* HfPtSi [Pnma], +1% (001) biaxial strain: PET-OMAD-S (machine-learned potential) volume per atom 16.0 Å3/atom; vs experimental value: unstrained HfPtSi (Pnma): volume 15.91 Å³/atom (diffraction)
* mercurous bromide [I4/mmm], uniaxially strained by +0.8% along [100]: MACE-MPA-0+D3(BJ) (machine-learned potential) volume per atom 31.6 Å3/atom; vs experimental value: unstrained HgBr (I4/mmm): volume 30.00 Å³/atom (diffraction)
* NbTiSiGe [Pmmm]: PBEsol volume per atom 15.6 Å3/atom
* RuCo3Si8 [R-3m], -1.2% biaxial strain in the (0001) plane: PBEsol volume per atom 12.9 Å3/atom
* NbMo2CrN4 [P-3m1]: LDA volume per atom 9.4 Å3/atom
* Cd2SnMgO4 [Pmm2]: PBE volume per atom 16.5 Å3/atom
* Cs3NiGa4 [Pmmn]: PBE volume per atom 38.8 Å3/atom
* SnGe5Se6 [Pm]: PBEsol volume per atom 22.8 Å3/atom
* ThRu2Sn2 [I4/mmm]: AM05 volume per atom 21.0 Å3/atom
* HfZrTa2O8 [P-4m2]: PBE volume per atom 11.0 Å3/atom
* Ca3Pb [Pm-3m], +1% biaxial strain in the (110) plane: PBEsol volume per atom 31.7 Å3/atom
* niobium phosphide [I4_1md]: PBEsol volume per atom 15.5 Å3/atom
* GeSi7 [R3m], -1% (0001) biaxial strain: GFN1-xTB (tight binding) volume per atom 21.9 Å3/atom
* Bi3SbSe3Te3 [Pm]: r2SCAN+rVV10 volume per atom 31.4 Å3/atom
* Sn2STe [Pm], -0.75% (010) biaxial strain: PBE volume per atom 31.4 Å3/atom
* AlGaN2 [P3m1]: rev-vdW-DF2 volume per atom 10.5 Å3/atom
* HfZrNb2O8 [Pmm2]: PBEsol volume per atom 10.4 Å3/atom
* wurtzite GaN [P63mc], +0.75% biaxial strain in the (0001) plane: PBE volume per atom 11.9 Å3/atom; vs experimental value: unstrained GaN (P63mc): volume 11.52 Å³/atom (diffraction)
* Co3Ni2Si10 [Immm], +1% (001) biaxial strain: r2SCAN volume per atom 12.8 Å3/atom
* Hg2Cd3S2Se3 [R3m]: Stillinger-Weber (force field) volume per atom 26.6 Å3/atom
* AgLi5AlSn [R3m]: PBEsol volume per atom 16.6 Å3/atom
* Cs4Cr2S5 [Cm]: PBEsol volume per atom 38.6 Å3/atom
* titanium aluminide [P-6m2]: PBEsol volume per atom 16.2 Å3/atom
* MnFe4Pt2Ni3 [P4mm]: PET-OMat-S (machine-learned potential) volume per atom 12.4 Å3/atom
* HfZrN2 [Pmma]: PBE volume per atom 11.9 Å3/atom
* LiYCo6O8 [R3]: PBE+U volume per atom 11.1 Å3/atom
* Sn3GeO8 [Immm]: r2SCAN volume per atom 11.4 Å3/atom
* NbSn4S8Se2 [P3m1]: rev-vdW-DF2 volume per atom 22.8 Å3/atom
* bcc Fe [Im-3m]: r2SCAN volume per atom 11.8 Å3/atom; vs experimental value: volume 11.78 Å³/atom (298 K, diffraction)
* FeMn2Ni3 [P4mm]: PBEsol volume per atom 10.5 Å3/atom
* ZrTi3N4 [Cmmm], -1.6% biaxial strain in the (001) plane: PET-MAD-S 1.6 (machine-learned potential) volume per atom 10.0 Å3/atom
* rhombohedral Sb [R-3m], -1.5% biaxial strain in the (0001) plane: PBEsol volume per atom 29.5 Å3/atom; vs experimental value: unstrained Sb (R-3m): volume 30.21 Å³/atom (299 K, diffraction)